NaV2O4 [#15] by r2SCAN+rVV10 -> lattice constant a 11.631 Å, b lattice parameter 5.746 Å, c-axis lattice parameter 5.048 Å, interaxial angle β 107.43 deg
Ti3SiC2 [#194] by AM05 -> C33 375 GPa, C44 167 GPa, C66 148 GPa
spinel FeCr2O4 by PBE -> C33 238 GPa, C44 72.8 GPa, C66 72.8 GPa [experiment: C44 116.7 GPa (chromite, single crystal, 298 K)]
BiMnO3 [#15] by r2SCAN+U -> magnetization M 0.80 μB per atom [experiment: saturation moment per atom 0.784 μB (monoclinic distorted perovskite, magnetization)]
Pd2In3 [P-3m1] by PBEsol -> formation energy per atom -0.51 eV atom⁻¹ [experiment: formation enthalpy -285 kJ/mol (300 K, high-temperature direct drop calorimetry)]
α-CsCl [Pm-3m], on the r2SCAN+rVV10 structure by r2SCAN0 -> computed E_gap 7.69 eV [experiment: band gap 8.2 eV]
Ni3Si [Pm-3m] by PBEsol -> formation energy per atom -0.53 eV atom⁻¹ [experiment: formation enthalpy -149 kJ/mol, or -0.386 eV/atom (298 K)]
Ba6SbB3S12 [#14] by r2SCAN+D4 -> computed smallest direct band-gap energy Eg,dir 2.85 eV
wolframite-type InNbO4 by vdW-DF2 -> C33 250 GPa, C44 64.3 GPa, C66 43.4 GPa
β-pyrochlore RbOs2O6 by AM05 -> lattice constant a 10.125 Å [experiment: a = 10.114 Å (β-pyrochlore)]
BiO(IO3) [#29] by HSE06, corrected for spin-orbit coupling -> formation energy per atom -0.54 eV atom⁻¹
infinite-layer LaNiO2 by HSE06+D3 -> computed E_gap 0.00 eV